LiPbBrF2 (space group P4mm) was studied in r²SCAN+rVV10, where its formation energy per atom equals -2.32 eV atom⁻¹.
CaCo2As2 (space group I4/mmm) was studied in r²SCAN, where its formation energy per atom equals -0.60 eV atom⁻¹.
Within r²SCAN, GdAu (space group #62) is found to have a maximum local magnetic moment of 7.14 Bohr magnetons, a saturation magnetization of 0.00 T, a magnitude of the spin polarisation of the Fermi-level density of states of 0.0 % and an energy of the lowest non-ferromagnetic order relative to the ferromagnetic state of -9 meV per magnetic atom.
Cr2MnCoP2 (space group P21/m) was studied in r²SCAN, where its net magnetic moment μ equals 0.00 Bohr magnetons per atom.
Sr2SnSe4 (space group #88) was studied in HSE, where its computed minimum direct band gap equals 2.97 eV.
Within GGA-PBE, iridarsenite (iridium diarsenide) is found to have a net magnetic moment μ of 0.00 Bohr magnetons per atom.
MnPtO3 (space group #148) was studied in r²SCAN with spin-orbit coupling in second variation, where its orbital contribution μ_L to the moment of the most magnetic atom in r²SCAN equals -0.006 Bohr magnetons.
Within HSE, K2PtH3 (space group #65) is found to have a computed bandgap energy of 1.81 eV.
thortveitite-type manganese pyrovanadate was studied in GGA-PBE, where its theoretical density equals 3.88 g/cm^3, its energy relative to competing phases equals -32 meV/atom and its E_coh equals 5.76 eV atom⁻¹. In the lab, it shows a density of 3.8 g/cm³ (thortveitite type, X-ray).
GdAuSn (space group #186) was studied in r²SCAN, where its net magnetic moment μ equals 0.00 Bohr magnetons per atom.
Within r²SCAN+rVV10, calcium metavanadate (space group #12) is found to have a bulk modulus B of 37 GPa. In experiments on CaV2O6 (C2/m), the bulk modulus is 49.1 GPa (powder, high-pressure synchrotron X-ray diffraction).
Sc3Be4Ge2 (space group #164) was studied in r²SCAN, where its bulk modulus B equals 97 GPa.
TlBSe3 (space group #9) was studied in r²SCAN+rVV10, where its computed bandgap energy equals 1.03 eV.
Within r²SCAN, LaYIr2Sn (space group #136) (no spin) is found to have a theoretical density of 10.74 g/cm^3, an E_coh of 5.85 eV atom⁻¹ and a DOS at the Fermi level of 0.59 per eV per atom.
Hf6Ni8Be15 (space group #225) was studied in r²SCAN, where its formation energy per atom equals -0.42 eV atom⁻¹.
Within HSE, NaPrPtSn (space group #216) (remark: 4f levels left out) is found to have a computed bandgap energy of 0.73 eV.